Computed values

With r2SCAN meta-GGA, we obtain for CdZn2SeTe2 (P3m1) a hole mass (harmonic mean over directions) of 0.247 m_e.
With DFT (PBEsol), we obtain for TaTiW<sub>8</sub> (P-1, no. 2) a longitudinal speed of sound in a polycrystal of 5.042 km/s, a transverse speed of sound in a polycrystal of 2.643 km/s and an elastic Debye temperature of 350.9 K.
With r2SCAN meta-GGA, we obtain for CsZnInBr<sub>4</sub>Cl<sub>2</sub> (C2, no. 5) an electron effective mass of 0.71 electron masses.
With MACE-MPA-0 (machine-learned potential), we obtain for Pb<sub>5</sub>S<sub>2</sub>Se<sub>2</sub>Te (R3m, no. 160) (under uniaxial strain of -1% in the [0001] direction) a volume of 29.9 Å³ per atom.
With r2SCAN+SOC, we obtain for TaV (Pm-3m, no. 221) (superlattice with a 1 + 1 repeat) a calculated band gap of 0.00 eV.
Experimentally, unstrained GaTe (C2/m) has a volume of 29.94 Å³/atom (diffraction). Calculations on beta-GaTe (under uniaxial strain of -1.2% in the [1-100] direction) with rVV10 yield a volume of 31.5 Å³ per atom.
Calculations on CuNiCo<sub>4</sub> (F-43m, no. 216) with r2SCAN meta-GGA yield a magnetic moment of 1.39 μB per atom.
With DFT (PBEsol), we obtain for Bi<sub>4</sub>Se<sub>3</sub>O<sub>4</sub> (Amm2, no. 38) a formation energy of -0.90 eV per atom.
Calculations on ZrWGeS<sub>6</sub> (P3m1, no. 156) with TPSS (remark: doubtful: it includes the strain energy of another functional's geometry) yield a formation energy of -0.70 eV per atom.
Calculations on GaAsSiS (P3m1, no. 156) with evGW@r2SCAN yield a calculated band gap of 2.02 eV.
With r2SCAN meta-GGA, we obtain for Cd<sub>3</sub>Hg<sub>3</sub>Se<sub>5</sub>Te (P3m1, no. 156) a lattice constant a of 4.404 Å, a lattice constant c of 21.56 Å, a density of 6.703 g/cm³ and a mean distance to the nearest neighbour of 2.678 Å.
Calculations on GaBiSe (P2<sub>1</sub>/m, no. 11) with r2SCAN+rVV10 yield a formation energy of -0.36 eV per atom.
Calculations on Ga<sub>5</sub>N<sub>2</sub>AsSb<sub>2</sub> (Cm, no. 8) with r2SCAN+SOC (remark: doubtful: it includes the strain energy of another functional's geometry) yield a formation energy of -0.13 eV per atom.
Calculations on MgHg<sub>4</sub>STe<sub>4</sub> (Imm2, no. 44) with PBEsol+D3(BJ) yield a formation energy of -0.24 eV per atom.
Calculations on HfZrS<sub>3</sub>Se (Cm, no. 8) with HSE06+D3(BJ) yield a formation energy of -1.79 eV per atom.
With PBEsol+D3(BJ), we obtain for Mg<sub>5</sub>SSe<sub>4</sub> (Immm, no. 71) a hole mass (harmonic mean over directions) of 0.632 m_e.
With HSE12s, we obtain for Zr<sub>6</sub>Al<sub>3</sub>CN<sub>2</sub> (C2/m, no. 12) a calculated band gap of 0.00 eV.
Calculations on Sr5Sb2OTe (P4/mmm) with SevenNet-0 (machine-learned potential) (remark: without LO-TO splitting) yield a highest zone-center phonon of 281 cm⁻¹.
Calculations on Ti<sub>3</sub>NbMoAl<sub>3</sub> (P4mm, no. 99) with HSE12s yield a density of states within about 0.2 eV of the Fermi level of 0.705 states/eV per atom.
With MACE-MPA-0+D3(BJ) (machine-learned potential), we obtain for K<sub>2</sub>OsO<sub>2</sub>Br<sub>3</sub>Cl (Fmm2, no. 42) a volume of 27.4 Å³ per atom.
When Ta3B4 (Immm) is measured, the volume is 10.30 Å³/atom (diffraction). With r2SCAN meta-GGA, we obtain for Ta<sub>3</sub>B<sub>4</sub> (Immm, no. 71) a volume of 10.3 Å³ per atom.
With DFT (PBEsol), we obtain for In<sub>3</sub>Al<sub>2</sub>P<sub>2</sub>As<sub>3</sub> (Imm2, no. 44) (shear strain of +3% between the [100] and [001] directions) a lowest optical phonon at the zone centre (negative if imaginary) of 44.27 cm⁻¹.
With optB88-vdW, we obtain for W<sub>2</sub>STe<sub>2</sub>Se (Cm, no. 8) a volume of 23.5 Å³ per atom.
With HSE06 hybrid DFT, we obtain for Co<sub>2</sub>NiZnN (P4/mmm, no. 123) (remark: without LO-TO splitting) a highest zone-center phonon of 649 cm⁻¹.